Computed values

As measured, CaTcO3 (Pnma) has a volume of 11.53 Å³/atom (4 K, diffraction). When perovskite CaTcO3 is calculated with r2SCAN+rVV10, the volume is 11.5 Å³/atom.
When EuBr2 (Pnma) is calculated with r2SCAN+rVV10, the calculated least direct gap is 1.26 eV.